First-principles data

AM05 run on LiNa2CuSe2 (P-6m2) finished: average volume per atom = 20 A^3/atom
DFT (PBEsol) run on tetragonal rhenium dioxide (P42/mnm) finished: lattice parameter along the a axis = 4.906 angstrom, unit cell dimension c = 2.680 angstrom, theoretical density = 11.23 g cm⁻³, average nearest-neighbour interatomic distance = 1.952 angstrom [observed: a = 4.798, c = 2.808 Å (X-ray and neutron powder diffraction); ReO2 (phase not stated): density = 11.4 g/cm³ (298 K)]
DFT (PBEsol) run on TiTaVSi6 (P2), -2% biaxial strain in the (001) plane finished: density of states within about 0.2 eV of the Fermi energy = 0.273 states/eV per atom, strain energy = 16.47 meV per atom, direction-averaged in-plane stress σip (positive for tension) = -9.970 GPa
RPBE run on tetragonal MnHfSr2O6 (P4/mmm), (001) biaxial strain, ε = -1.2% (remark: not the ground state) finished: largest local magnetic moment (spin contribution) = 2.709 Bohr magnetons
DFT (PBE) run on half-Heusler BiNiMg, under an applied pressure of 1 GPa finished: lattice parameter along the a axis = 6.246 angstrom, theoretical density = 7.960 g cm⁻³, average nearest-neighbour interatomic distance = 2.704 angstrom, shortest Bi–neighbor distance in the first coordination shell = 2.704 angstrom, maximum first-shell bond length around bismuth = 2.704 angstrom, ΔV/V = -1.463 % [observed: BiNiMg (MgAgAs type, F-43m) at ambient pressure: a = 6.162 Å]
r2SCAN+rVV10 run on rhombohedral ordered InP0.5Sb0.5 (R-3m), in the In2AsSb lattice finished: calculated energy gap = 0.0 eV
DFT (PBE) run on monoclinic HfY2GeO7 (Cm), under an applied pressure of 5 GPa (remark: doubtful) finished: hole effective mass (harmonic mean over directions) = 7.981 m0
r2SCAN+D4 run on AgBiPI (R3m) finished: electron effective mass = 0.27 m0
DFT (PBEsol) run on Sc3InAlN5 (I4mm), +2% biaxial strain in the (110) plane finished: strain perpendicular to the (110) plane = -1.219 %
DFT (PBE) run on orthorhombic ordered Si0.5Ge0.5O2 (Cmmm) finished: bulk modulus K = 229 GPa
GLLB-SC run on orthorhombic ordered W0.5Mo0.5Se2 (Pmma), (100) biaxial strain, ε = +1% finished: calculated energy gap = 1.2 eV [observed: W0.5Mo0.5Se2 (monolayer, P63/mmc): optical gap = 1.63 eV (monolayer, 12 K, photoluminescence)]
rev-vdW-DF2 run on trigonal GeBi3SbTe7 (P3m1), ε_[11-20] = -1.2%, uniaxial finished: hole effective mass (harmonic mean over directions) = 0.072 m0, strain energy = 0.793 meV per atom, uniaxial stress (tension positive) = -0.630 GPa